## DyNiB12 (F-43m, no. 216)
r²SCAN results
volume: 8 Å³ per atom

## CsCu3O2 (P21/m, no. 11)
r²SCAN+rVV10 results
volume: 21 Å³ per atom
measured: CsCu3O2 (P-3m1): volume = 21.65 Å³/atom (diffraction)

## UVO5F (C2/m)
r²SCAN results
volume: 15 Å³ per atom

## Pt2AuCd (P2/m, no. 10)
PBE results
volume: 17 Å³ per atom

## NiTiNbSe6 (P3m1, no. 156)
r²SCAN+rVV10 results
volume: 21 Å³ per atom

## Y2SiI (P-3m1, no. 164)
r²SCAN results
volume: 29 Å³ per atom

## Ca3Pd4Si4 (I4/mmm)
r²SCAN results
volume: 19 Å³ per atom

## CsCl-type PrMg
r²SCAN results
volume: 30 Å³ per atom
measured: volume = 29.32 Å³/atom (diffraction)